Calculated properties

## antifluorite Rb2Se, (110)-oriented surface, 23.0 Å film
PBE+D3 results
ionization energy: 3.37 eV

## orthorhombic TiO2 (Pnma), (001)-oriented surface, 9.1 Å film
PBE results
ionization energy: 6.57 eV
measured: TiO2 (P42/mnm): ionisation energy 7.36 eV (single crystal, (001) face, photoelectron spectroscopy)

## cubic ZnO (F-43m), (110)-oriented surface, 9.8 Å film
TPSS results
ionization energy: 5.93 eV
measured: ZnO (P63mc): ionisation energy 8 eV (approximate)

## β-cristobalite SiO2 (I-42d), (110) surface, 8.8 Å film
PBE0@PBE results
ionization energy: 9.90 eV
measured: SiO2 (amorphous): ionisation energy 9.4 eV

## hexagonal ordered Sn0.5Si0.5C (P63mc), (10-10)-oriented surface, 5.8 Å film
PBE results
ionization energy: 4.67 eV

## LuNbO4 (P2/c), (001) surface, 5.2 Å film
HSE06@PBE results
ionization energy: 8.57 eV

## zinc-blende CuI, (110)-oriented surface, 10.6 Å film
PBE+D3(BJ) results
ionization energy: 4.67 eV
measured: CuI (F-43m): ionisation energy 6 eV (photoemission threshold)

## Zn5S3Se2 (R3m), (11-20) surface, 5.8 Å film
PBEsol results
ionization energy: 6.00 eV

## rhombohedral Li5NCl2 (R-3m), (11-20)-oriented surface, 3.6 Å film
r2SCAN results
ionization energy: 3.10 eV

## orthorhombic ordered Ge0.5Si0.5O2 (Cmmm), (100)-oriented surface, 9.1 Å film
LDA results
ionization energy: 8.17 eV

## 3C-SiC (F-43m), (110)-oriented surface, 15.5 Å film, hydrogen-capped
PBEsol+D3 results
ionization energy: 5.02 eV

## Cd2HgSeTe2 (Imm2), (010) surface, 9.2 Å film
LDA results
ionization energy: 5.42 eV